DFT results

compound, space group, theory, average volume per atom [A^3/atom], observed
tetragonal Tl2TiO2F2, "I4/mmm, #139", HSE06, 17.5, -
SrNi5GeP2, Cmcm, r²SCAN, 13.9, -
brownmillerite-type Sr2MnGaO5, -, r²SCAN+U, 13.3, volume = 13.32 Å³/atom (diffraction)
half-Heusler ZrCoSb, F-43m, r²SCAN, 18.6, -
ZnTaWO6, Cmmm, r²SCAN, 11.2, -
monoclinic SrSb2, "P2_1/m, #11", r²SCAN+rVV10, 31.8, -
tetragonal Zn2SeS, "P-4m2, #115", r²SCAN, 21.1, -
cubic LiTaRu2, "Fm-3m, #225", r²SCAN, 14.0, -
monoclinic Cs2Bi4S7, "C2/m, #12", r²SCAN, 30.4, -
tetragonal K2Cu2TiS4, "P4_2/mcm, #132", PBE, 22.5, -
monoclinic CoWO4·H2O, "C2/m, #12", r²SCAN+U, 11.2, -
rhombohedral ScTiO3, "R3c, #161", r²SCAN, 11.0, -
Ra2ThTiO6, Fm-3m, r²SCANh, 15.8, -
rhombohedral CsNaHfF6, "R3, #146", HSE06, 20.5, -
monoclinic CaCrSiO5, "C2/c, #15", r²SCAN, 11.0, -
trigonal ZnCoSe2, "P3m1, #156", r²SCAN, 22.1, -
cuprite Cu2O, -, HSE06, 13.1, volume = 12.96 Å³/atom (diffraction)
tetragonal Ca3Co3Fe2O12, "I4_1/acd, #142", r²SCAN+U, 11.4, -
triclinic LiCuCl4, "P-1, #2", r²SCAN+rVV10, 20.3, -
orthorhombic K2TiO3, "Cmc2_1, #36", r²SCAN, 19.0, -
rock-salt LaTe, "Fm-3m, #225", r²SCAN+rVV10, 33.8, volume = 33.11 Å³/atom (diffraction)
LiScMg2, Fm-3m, r²SCAN, 22.1, -
rhombohedral Rb5I3BrCl, "R3m, #160", r²SCAN+rVV10, 43.9, -
BaRhO3, Cmcm, r²SCAN, 13.3, BaRhO3 (P63/mmc): volume = 13.78 Å³/atom (diffraction)
W3Se4, R-3, r²SCAN+D4, 21.4, -
hexagonal CaRu3As2, "P6/mmm, #191", r²SCAN+rVV10, 16.9, -
trigonal Y2GeIBr, "P3m1, #156", r²SCAN+rVV10, 30.7, -
cubic Hf3N4, "Fd-3m, #227", r²SCAN, 13.2, Hf3N4 (I-43d): volume = 10.75 Å³/atom (diffraction)
orthorhombic CsCuPdF6, "Imma, #74", r²SCAN, 16.1, -
monoclinic Li3Ni3TiO8, "C2/m, #12", r²SCAN+U, 9.2, -
orthorhombic NiB2, "Pmmn, #59", PBE, 8.0, -
orthorhombic EuAuGe, "Imm2, #44", PBE, 22.7, volume = 22.27 Å³/atom (diffraction)